Measurements on Cd0.25Zn0.75S (alloy, P63mc) find a band gap of 3.2 eV (film, optical absorption). When CdZn3S4 (P3m1) (+1% biaxial strain in the (0001) plane) is calculated with TPSS, the calculated E_g is 1.84 eV. We ran SevenNet-0 (machine-learned potential) on CFeV (P3m1) and found that its V/N is 10.3 A^3/atom. We ran GGA-PBE on ordered Sc₀.₈In₀.₂N (I4/mmm) (+1.5% biaxial strain in the (001) plane) and found that its strain component in the direction normal to (001) is -0.995 %. When FeGe₂LaMn (I4̄m2) is calculated with RPBE (remark: doubtful), the density of states within about 0.2 eV of the Fermi energy is 0.514 states/eV per atom, the spin polarisation of the electronic states near the Fermi level is 27.99 % and the maximum local spin moment is 2.987 μ_B. When wurtzite indium antimonide (+1.5% shear strain between [0001] and [11-20]) is calculated with PBE+D3(BJ), the lowest optical-branch frequency at the BZ center (negative for an imaginary mode) is 20.98 cm^-1. When Pt₆SiZn (P4/mmm) is calculated with GGA-PBEsol, the density of states within about 0.2 eV of the Fermi energy is 0.654 states/eV per atom. We ran MACE-MPA-0 (machine-learned potential) on BiTe (R-3m) (+0.5% biaxial strain in the (0001) plane) (remark: doubtful: it relaxed to a cell whose proportions differ from the given one's by over 8%) and found that its ΔE vs. the undeformed cell is 0.044 meV atom⁻¹ and its avg. in-plane stress (+ = tension) is 0.042 GPa. We ran Tersoff (force field) on Ge11Si (Cm) (-0.5% biaxial strain in the (010) plane) and found that its ΔE vs. the undeformed cell is 0.604 meV atom⁻¹ and its avg. in-plane stress (+ = tension) is -0.894 GPa. We ran PBE+U on Cs₂F₆FeLi (P3̄m1) and found that its lowest optical-branch frequency at the BZ center (negative for an imaginary mode) is 42.20 cm^-1. We ran GGA-PBEsol on Co2Pd2Ni (R3m) and found that its formation energy from the elements is 0.08 eV/atom. When 2H-SSeW is calculated with GGA-PBE, the electron effective mass m* is 0.47 m0. We ran r²SCAN+D3(BJ) on Bi₂S₂Te (I4₁md) and found that its V/N is 32.6 A^3/atom. We ran GGA-PBE on N₄Nb₂TaZr (R3̄m) and found that its density of states within about 0.2 eV of the Fermi energy is 0.393 states/eV per atom. We ran PET-MAD-S 1.6+D3(BJ) (machine-learned potential) on HfS₈Se₂Sn₄ (P3m1) and found that its lowest optical-branch frequency at the BZ center (negative for an imaginary mode) is 14.18 cm^-1. When KNb₂O₆Y (P4/mmm) is calculated with GGA-PBE, the theoretical density is 5.218 g/cm³, the mean NN distance is 2.161 Å, the a-axis lattice constant is 4.045 Å, the cell length c is 7.970 Å and the mean bond length between the Nb site and its 6 nearest neighbours is 2.019 Å. When ordered Mg₀.₇₅Zn₀.₂₅S (P3m1) is calculated with HSE06@PBE, the calculated E_g is 4.00 eV. When MoN₂Zr (P4/mmm) is calculated with MS2, the V/N is 11.0 A^3/atom. As measured, LaAlO3 (Pm-3m) has a = 3.78 Å (perovskite). As measured, LaAlO3 (rhombohedral perovskite, R-3c) has a density of 6.51 g/cm³. We ran GGA-PBE on cubic perovskite lanthanum aluminate and found that its theoretical density is 6.438 g/cm³, its mean NN distance is 2.061 Å, its a-axis lattice constant is 3.807 Å and its mean bond length between the La site and its 12 nearest neighbours is 2.692 Å. When CuN₂RbTi (P4̄m2) (-0.8% biaxial strain in the (110) plane) is calculated with GGA-PBEsol, the ΔE vs. the undeformed cell is 1.366 meV atom⁻¹ and the avg. in-plane stress (+ = tension) is -1.555 GPa. When LaPbAlTiO6 (P4/nmm) is calculated with HSE06 hybrid DFT (remark: doubtful: it includes the strain energy of another functional's geometry), the energy difference ΔE with respect to the F4̄3m ordered configuration is 7.755 meV atom⁻¹. When ordered Na₀.₅Li₂.₅P (P3m1) (+2% biaxial strain in the (0001) plane) is calculated with GGA-PBEsol, the strain component in the direction normal to (0001) is -0.850 %. We ran DFT-LDA on pyrochlore O₇Sn₂Ta₂ and found that its calculated smallest direct gap is 1.577 eV. We ran GGA-PBE on Cu₃Rh (Cmme) (at 6 GPa) and found that its V/N is 12.4 A^3/atom. When F₁₀HfSn₃ (Pmmm) (at 12 GPa) is calculated with GGA-PBE, the calculated E_g is 2.08 eV.